crystal & space group & system & theory & remark & volume [Å³ per atom] & experiment \\
\hline
LiCo2GaO4 & C2/m & biaxially strained by +3% in the (001) plane & PBEsol & - & 9.7 & - \\
SnSiC2 & P-4m2 & biaxially strained by +1% in the (100) plane & PET-OMat-S (machine-learned potential) & - & 13.4 & - \\
wurtzite magnesium telluride & - & relaxed from Cmc2_1 & LDA & - & 33.0 & volume = 33.00 Å³/atom (diffraction) \\
PtNiO4 & C2/m & biaxially strained by -3% in the (100) plane & rev-vdW-DF2 & - & 10.6 & - \\
Co4AgCu3 & I4/mmm & +0.8% uniaxial strain along [001] & EAM (force field) & - & 12.3 & - \\
Cu2GaAlO4 & C2/m & - & PBE & - & 10.9 & - \\
TaMo2CuAl7 & Cm & - & PBE & - & 15.2 & - \\
TaMn2B6 & P6/mmm & - & PBEsol & - & 7.9 & - \\
Ge5Si3 & Cm & - & PBEsol & - & 21.8 & - \\
MnFe2Pt & P-6m2 & - & PBE & doubtful & 12.6 & - \\
InGa3PSb3 & R3m & - & PBE & - & 28.9 & - \\
Ti6GaPb & P-6m2 & at 8 GPa & PBE & - & 16.5 & - \\
Ga4P3Sb & Amm2 & +0.5% uniaxial strain along [100] & PBE & - & 23.1 & - \\
CdHg3Zn2O6 & P3m1 & at 3 GPa & r²SCAN & - & 14.8 & - \\
LaZn2Pt3 & Cmmm & +0.8% uniaxial strain along [010] & PBEsol & - & 17.8 & - \\
c-boron phosphide & - & - & r2SCAN+D3(BJ) & - & 11.5 & volume = 11.68 Å³/atom (diffraction) \\